According to MACE-MPA-0+D3(BJ) (machine-learned potential), tetragonal Hg2GeTe4 in I-4, #82 has a volume per atom of 32.2 Å3/atom.
Experimentally, Cu3Sn (Cmcm) has a volume of 14.28 Å³/atom (293 K, diffraction). At the r2SCAN+SOC level, hexagonal Cu3Sn in P63/mmc, #194 shows a volume per atom of 14.1 Å3/atom.
At the mBEEF level, tetragonal NaLiIn2Te4 in I-4, #82 shows a volume per atom of 36.0 Å3/atom.
According to PBEsol+D3(BJ), trigonal Sr2Zn3 in P-3m1, #164 has a volume per atom of 27.1 Å3/atom.
At the r2SCAN0 level, tetragonal CuAuZnGeSe4 in I-4, #82 shows a volume per atom of 22.9 Å3/atom.
According to HISS, tetragonal YMnRuSi2 in I-4m2, #119 has a volume per atom of 16.5 Å3/atom.
According to vdW-DF2, Ga2TeSe in P-6m2 has a volume per atom of 31.5 Å3/atom.
At the MACE-MPA-0+D3(BJ) (machine-learned potential) level, tetragonal Zn2GeTe4 in I-42m, #121 (uniaxially strained by +1.5% along [100]) shows a volume per atom of 29.8 Å3/atom.
When HfO2 (P21/c) is measured, the volume is 11.53 Å³/atom (diffraction). At the rev-vdW-DF2 level, orthorhombic hafnium oxide in Pbcn, #60 shows a volume per atom of 12.1 Å3/atom.
According to rVV10, Ti3SSe3Te2 in P3m1 has a volume per atom of 24.0 Å3/atom.
At the DFT (LDA) level, tetragonal ordered Cs1.5Rb0.5Te in P-4m2, #115 ((001) biaxial strain, ε = -0.75%) shows a volume per atom of 51.8 Å3/atom.
At the DFT-PBEsol level, tetragonal VMo3Cu4Al4 in I4mm, #107 (at 4 GPa) shows a volume per atom of 13.4 Å3/atom.
At the PET-OMat-S (machine-learned potential) level, orthorhombic SnSi4C in Imm2, #44 (at 4 GPa) shows a volume per atom of 18.0 Å3/atom.
According to PET-MAD-S 1.6 (machine-learned potential), tetragonal AgCu2SbTe4 in I-42m, #121 has a volume per atom of 29.7 Å3/atom.
Measurements on unstrained SnTe (Fm-3m) find a volume of 31.45 Å³/atom (diffraction). According to optB88-vdW, rhombohedral tin telluride in R-3m, #166 ((0001) biaxial strain, ε = -0.75%) has a volume per atom of 36.1 Å3/atom.
At the r2SCAN+D3(BJ) level, rhombohedral HfTeH2 in R-3m, #166 shows a volume per atom of 14.5 Å3/atom.